Computed values

## ZnTm [Pm-3m]
B3LYP results
formation energy per atom: -0.39 eV per atom

## SrTa2O6 [Pnma]
PBE0 results
formation energy per atom: -3.15 eV per atom

## tetradymite-type Sb$_2$Te$_2$Se [R-3m]
r²SCAN, corrected for spin-orbit coupling results
formation energy per atom: -0.18 eV per atom

## hexagonal Laves phase Os$_2$Sc
r²SCAN+D4 results
formation energy per atom: -0.42 eV per atom

## chalcocyanite (CuSO$_4$)
r²SCAN+rVV10 results
formation energy per atom: -1.26 eV per atom
measured: formation enthalpy = -184.36 kcal/mol, or -1.3324 eV/atom (chalcocyanite)

## monoclinic GaTlSe$_2$
optB86b-vdW results
remark: it relaxed far from the starting structure
formation energy per atom: -0.55 eV per atom

## AlB2-type VB$_2$, with r2SCAN cell and atomic positions
RPA results
formation energy per atom: -0.72 eV per atom
measured: formation enthalpy = -48.7 kcal/mol (298 K)

## L12 Au$_3$Pd
PET-OMat (a learned potential that was trained on PBE), at its own relaxed structure and not DFT's results
formation energy per atom: -0.10 eV per atom
measured: Au3Pd (alloy, Fm-3m): formation enthalpy = -32 kJ/mol (298 K, direct reaction calorimetry)

## A15 V$_3$Ge
BEEF-vdW, with its ensemble's spread results
formation energy per atom: -0.31 eV per atom
measured: formation enthalpy = -141.2 kJ/mol (cubic, 298 K)

## YbNaS$_2$ [R-3m]
LAK results
formation energy per atom: -1.93 eV per atom

## CrB-type PtZr
HSEsol results
formation energy per atom: -1.25 eV per atom
measured: formation enthalpy = -190 kJ/mol

## orthorhombic perovskite ZrCaO$_3$
r²SCAN+D3 results
formation energy per atom: -3.64 eV per atom
measured: formation enthalpy = -1767 kJ/mol (298 K, Kubaschewski's thermochemical tables)

## fluorite-type SrCl2 [Fm-3m]
HSEsol results
formation energy per atom: -2.72 eV per atom
measured: formation enthalpy = -833.85 kJ/mol (298.15 K)

## cubic perovskite MnKF$_3$
DFT (PBE) results
formation energy per atom: -2.56 eV per atom

## UAs2 [P4/nmm]
DFT (PBE) results
formation energy per atom: -0.67 eV per atom
measured: formation enthalpy = -252 kJ/mol (298 K)

## monoclinic CdSiO$_3$
BLYP results
formation energy per atom: -2.18 eV per atom
measured: formation enthalpy = -1189 kJ/mol (monoclinic, 298 K)